* cubic RuTe2: HSE03 calculated band gap 0.55 eV; vs observed: band gap 0.39 eV (single crystal, optical absorption)
* CaCdSi2O6 (C2/c, monoclinic): r²SCAN calculated band gap 4.28 eV
* CdZn5SeTe5 (P3m1, trigonal), (11-20)-plane biaxial strain: +2.4%: HSE06@PBE calculated band gap 0.98 eV
* HfZrSn4S12, 2D sheet, uniaxial ε = +4% along the shortest lattice translation: PBE0@PBE calculated band gap 2.86 eV